At the LDA level, copper(II) molybdate-III ((010) plane strained biaxially by -3%) (remark: not the ground state) shows a theoretical band gap Eg of 0.0 eV.

In the lab, HgS (F-43m) shows an optical gap of 0.54 eV (film, absorption edge from transmission and reflection). According to PBEsol, beta-mercuric sulfide in F-43m (applied [110]–[001] shear of +2.4%) has a theoretical band gap Eg of 0.0 eV.

According to r²SCAN50, Sr3BAsO3 in P63/mmc has a theoretical band gap Eg of 5.0 eV.

At the HSEsol level, Zr2TaIr in P42/mmc shows a theoretical band gap Eg of 0.0 eV.

At the HSE06 level, InGaB2N4 in R3m shows a theoretical band gap Eg of 1.9 eV.

At the PBEsol level, CaIrN in P42/mmc shows a theoretical band gap Eg of 0.0 eV.

According to DD-r²SCANH, CsKTl2O2 in Cm has a theoretical band gap Eg of 2.8 eV.

At the r2SCAN level, HfAuZnIn in F-43m shows a theoretical band gap Eg of 0.0 eV.